Calculated properties

## In6P3AsSb2 (P3m1)
DFT (r2SCAN) results
volume per atom: 29 Å3/atom

## ZnZr3 (P63/mmc, No. 194)
DFT (LDA) results
volume per atom: 19 Å3/atom

## TiRhGe (P-62m, No. 189)
r2SCAN-L results
volume per atom: 15 Å3/atom

## YHI2 (P63/mmc, No. 194)
r2SCAN+D3(BJ) results
volume per atom: 27 Å3/atom

## MgPtCu4 (F-43m, No. 216)
MS1 results
volume per atom: 13 Å3/atom

## Rb4Au4Se2TeS (Imm2, No. 44), at 6 GPa
MACE-MPA-0 (machine-learned potential) results
volume per atom: 27 Å3/atom

## Ga3Al2N4P (R3m, No. 160), +1% biaxial strain in the (10-10) plane
HSE12 results
volume per atom: 13 Å3/atom

## InGaAlSb3 (Cc, No. 9)
DFT (LDA) results
volume per atom: 30 Å3/atom

## Mo2Cr3Fe (R-3m), at 12 GPa
hybrid DFT (HSE06) results
volume per atom: 12 Å3/atom

## LuPtSi (Pnma, No. 62)
DFT (PBEsol) results
volume per atom: 17 Å3/atom

## PtAl4Ga (P4/mmm)
PET-OMat-S (machine-learned potential) results
volume per atom: 18 Å3/atom

## Zn8Sn3GeO16 (Cm, No. 8)
rigid-ion Morse (force field) results
volume per atom: 11 Å3/atom

## BaSiSe3 (C2/m, No. 12)
DFT (LDA) results
volume per atom: 27 Å3/atom

## CuAl2-type Ta2Ni, -3% biaxial strain in the (001) plane
DFT (r2SCAN) results
volume per atom: 15 Å3/atom
measured: unstrained Ta2Ni (I4/mcm): volume 15.69 Å³/atom (diffraction)

## Sc3InO4Cl2Br2 (Fmm2, No. 42)
rVV10 results
volume per atom: 20 Å3/atom

## Ge2Sn5Si (Cmm2, No. 35), -1.5% biaxial strain in the (001) plane
GFN1-xTB (tight binding) results
remark: doubtful: it relaxed to a cell whose proportions differ from the given one's by over 8%
volume per atom: 30 Å3/atom